Calculated properties

Task: estimate the GGA-PBEsol result for CdZnSSe [P3m1] (-1.6% uniaxial strain along [0001]).
Answer: lattice constant a 4.036 Å, lattice constant c 6.621 Å, density 5.134 g/cm³, mean distance to the nearest neighbour 2.435 Å, shortest distance from Cd to its first shell of neighbours 2.498 Å and longest distance from Cd to its first shell of neighbours 2.571 Å

Task: estimate the SevenNet-0 (machine-learned potential) result for Hf₃Pt₂Si₃ [Cmcm, no. 63].
Answer: lowest optical phonon at the zone centre (negative if imaginary) 39.51 cm⁻¹

Q: What does GGA-PBEsol give for MgAl [P2/m, no. 10] (uniaxial strain ∥ [001]: +1%)?
A: The lattice constant a is 5.097 Å, the lattice constant b is 2.979 Å, the lattice constant c is 7.763 Å, the density is 2.199 g/cm³, the mean distance to the nearest neighbour is 2.900 Å and the shortest distance from Mg to its first shell of neighbours is 2.934 Å.

Q: What does GGA-PBE give for Zr₃Si₃N₈ [R3, no. 146] (uniaxial strain ∥ [0001]: -0.8%)?
A: The mean transverse strain is 0.241 %.

Task: estimate the SevenNet-l3i5+D3(BJ) (machine-learned potential) result for orthorhombic tridymite (SiO₂) [C222₁, no. 20] (uniaxial strain ∥ [100]: +0.8%).
Answer: energy relative to the unstrained cell 0.166 meV/atom and uniaxial stress, positive in tension 0.446 GPa

Q: What does GGA-PBE give for Al₃P₂As [P3m1, no. 156]?
A: The mean electron mass is 0.33 m_e.

Q: What does LDA give for Pb₂OSe [P4̄m2, no. 115] (remark: without LO-TO splitting)?
A: The top optical phonon is 173 cm-1.

Q: What does PET-OMat-S (machine-learned potential) give for wurtzite CdSe [P6₃mc, no. 186]?
A: The volume is 29.9 Å³/atom.
As measured, it has a volume of 28.05 Å³/atom (diffraction).

Task: estimate the mBJ result for Hf3Si3N8 [P-6].
Answer: mean electron mass 0.50 m_e

Task: estimate the PBE0 result for NiCO₃ [R3̄c, no. 167] (remark: not the ground state).
Answer: calculated band gap 5.55 eV

Q: What does GLLB-SC give for InGaN₂ [Cm, no. 8] (+3.6% [100]/[010] shear strain)?
A: The calculated smallest direct gap is 1.178 eV.
In the lab, In0.5Ga0.5N (alloy, wurtzite, P63mc) shows a band gap of 1.75 eV (film, 295 K, optical absorption).

Q: What does rigid-ion Morse (force field) give for BaSrO₂ [R3̄m, no. 166]?
A: The volume is 18.8 Å³/atom.

Task: estimate the GGA-PBE result for MgCd₂ZnS₄ [P3m1, no. 156].
Answer: hole mass (harmonic mean over directions) 0.427 m_e

Task: estimate the r2SCAN+D3(BJ) result for WMoSe₄ [Pmma, no. 51] ((001)-plane biaxial strain: +0.5%).
Answer: calculated band gap 1.02 eV
Measurements on Mo0.5W0.5Se2 (monolayer, P63/mmc) find an optical gap of 1.57 eV (monolayer, 300 K, photoluminescence).

Task: estimate the GGA-PBEsol result for Cs2ZrBr3I3 [R3m] (+3% biaxial strain in the (0001) plane, other dimensions held) (remark: doubtful).
Answer: mean electron mass 1.39 m_e

Q: What does r²SCAN give for CSi7 [Pm]?
A: The density of states within about 0.2 eV of the Fermi level is 0.052 states/eV per atom, the shear modulus (Hill average) is 76.71 GPa, the Young's modulus (Hill average) is 186.2 GPa, the Poisson's ratio (Hill average) is 0.214, the Vickers hardness (empirical estimate) is 11.58 GPa and the longitudinal speed of sound in a polycrystal is 9.183 km/s.

Task: estimate the CHGNet 0.3.0 (machine-learned potential) result for rock-salt PbTe (uniaxial strain ∥ [001]: -2.4%).
Answer: lowest optical phonon at the zone centre (negative if imaginary) 28.92 cm⁻¹

Q: What does BLYP give for L12 Fe₃Ge (remark: without LO-TO splitting)?
A: The top optical phonon is 279 cm-1.

Q: What does r²SCAN give for CoCuGe₂ [Pmn2₁, no. 31] ((100)-plane biaxial strain: -0.5%)?
A: The density of states within about 0.2 eV of the Fermi level is 0.363 states/eV per atom.

Task: estimate the PET-MAD-S 1.6 (machine-learned potential) result for PbGe₂Se₃ [P3̄m1, no. 164].
Answer: bulk modulus 55 GPa

Task: estimate the PET-OMat-S (machine-learned potential) result for LiCu₂ [I4/mmm, no. 139].
Answer: energy of formation -0.01 eV/atom

Q: What does MACE-MPA-0 (machine-learned potential) give for InB₂PAs₂ [P3m1, no. 156]?
A: The energy of formation is 0.14 eV/atom.

Q: What does MS2 give for rock-salt PbSe?
A: The longitudinal speed of sound in a polycrystal is 3.332 km/s, the transverse speed of sound in a polycrystal is 1.891 km/s and the elastic Debye temperature is 204.4 K.
Measurements on it find a longitudinal speed of sound of 3200 m/s (300 K, ultrasonic pulse-echo), a transverse speed of sound of 1760 m/s (NaCl type) and a Debye temperature of 138 K (cubic, single crystal).

Task: estimate the PET-OMat-S (machine-learned potential) result for MoAg [Cmmm, no. 65] (remark: doubtful: it relaxed to a cell whose proportions differ from the given one's by over 8%).
Answer: volume 16.4 Å³/atom

Q: What does r²SCAN give for In₄GaAsSb₄ [R3̄m, no. 166] (at a pressure of 2 GPa)?
A: The change in volume is -3.060 %.

Q: What does LDA give for AlAgCu₂ [P3̄m1, no. 164] (same cell size and shape as NiAgCu₂)?
A: The mean Fermi velocity is 8.121 10⁵ m/s.

Task: estimate the GGA-PBE result for YInN2 [P4/nmm].
Answer: elastic constant C13 109.5 GPa, elastic constant C33 280.6 GPa, elastic constant C44 112.4 GPa, Poisson's ratio (Hill average) 0.236, longitudinal speed of sound in a polycrystal 6.433 km/s and transverse speed of sound in a polycrystal 3.780 km/s

Q: What does GGA-PBE give for Hf2ZrTiO8 [I-42m] (+3% biaxial strain in the (001) plane, other dimensions held)?
A: The energy relative to the unstrained cell is 31.66 meV/atom and the mean in-plane stress, positive in tension is 14.67 GPa.

Task: estimate the GGA-PBEsol result for K2AgGaCl6 [Fm-3m] (-1% biaxial strain in the (111) plane).
Answer: lattice constant a 9.958 Å, density 3.152 g/cm³, mean distance to the nearest neighbour 2.621 Å, shortest distance from Cl to its first shell of neighbours 2.373 Å, longest distance from Cl to its first shell of neighbours 2.606 Å and strain normal to the (111) plane 1.330 %

Task: estimate the BLYP result for calcite-type GaBO₃ [R3̄c, no. 167] (remark: doubtful).
Answer: hole mass (harmonic mean over directions) 1.422 m_e

Q: What does rVV10 give for CdCl₂ [R3̄m, no. 166]?
A: The bulk modulus is 25 GPa.

Task: estimate the GGA-PBE result for theta-TaN [P6̄m2, no. 187] (uniaxial strain ∥ [0001]: +3.6%).
Answer: lattice constant a 2.934 Å, lattice constant c 3.002 Å, density 14.47 g/cm³, mean distance to the nearest neighbour 2.263 Å, shortest distance from Ta to its first shell of neighbours 2.263 Å and longest distance from Ta to its first shell of neighbours 2.263 Å
Experimentally, unstrained TaN (P-6m2) has a = 2.938, c = 2.883 Å (diffraction). Experimentally, unstrained TaN (hexagonal, P-62m) has a density of 14.36 g/cm³ (theoretical (X-ray) density).